Within r2SCAN+D3(BJ), rutile SnO2 (space group P4_2/mnm) ((110)-plane biaxial strain: +2.4%) is found to have a V/N of 12.5 A^3/atom. As measured, unstrained SnO2 (P42/mnm) has a volume of 11.92 Å³/atom (diffraction).
Within GGA-PBEsol, CuAu-ordered GaP0.5As0.5 (space group P-4m2) (+1% strain applied along the [001] axis) is found to have a V/N of 21.4 A^3/atom.
hexagonal ordered W0.25Mo0.75S2 (space group P-6m2) ((0001)-plane biaxial strain: +2%) was studied in PET-OMat-S+D3(BJ) (machine-learned potential), where its V/N equals 18.1 A^3/atom.
Within PET-OMAD-S (machine-learned potential), cubic BAs (space group F-43m) is found to have a V/N of 13.6 A^3/atom. As measured, it has a volume of 13.63 Å³/atom (diffraction).
Within MACE-MPA-0 (machine-learned potential), monoclinic MnMoGe2 (space group P2_1) is found to have a V/N of 14.9 A^3/atom.
orthorhombic CaPbZrTiO6 (space group Amm2) was studied in GGA-PBEsol, where its V/N equals 12.9 A^3/atom.
Within PET-MAD-S 1.6 (machine-learned potential), orthorhombic Sc2InGa2N5 (space group Immm) (at a pressure of 6 GPa) is found to have a V/N of 10.6 A^3/atom.
monoclinic AuScI4 (space group C2/m) (at a pressure of 3 GPa) was studied in PBE+D3(BJ), where its V/N equals 30.7 A^3/atom.
rhombohedral ordered MgSe0.5Te0.5 (space group R3m) was studied in GGA-PBEsol, where its V/N equals 29.6 A^3/atom.
Within MACE-MPA-0 (machine-learned potential), hexagonal LaRu3Si2 (space group P6/mmm) is found to have a V/N of 17.0 A^3/atom. Experiment gives LaRu3Si2 (P63/m) a volume of 16.55 Å³/atom (diffraction).
Within vdW-DF-C09, rhombohedral ScSbSeTe2 (space group R3m) is found to have a V/N of 28.4 A^3/atom.
Within GGA-PBEsol, LiAgGa2O4 (space group P3m1) (-2.4% uniaxial strain along [0001]) is found to have a V/N of 11.9 A^3/atom.
tetragonal MnFe2CoNi8 (space group P4mm) was studied in GGA-PBE, where its V/N equals 11.2 A^3/atom.
Within GGA-PBEsol, trigonal Zr3W3Al2C4 (space group P3m1) is found to have a V/N of 13.5 A^3/atom.
Within GGA-PBEsol, monoclinic ordered In0.25Al0.75N (space group Cm) is found to have a V/N of 11.6 A^3/atom.
tetragonal ordered Sc0.6In0.4N (space group I4/mmm) was studied in GGA-PBEsol, where its V/N equals 11.8 A^3/atom.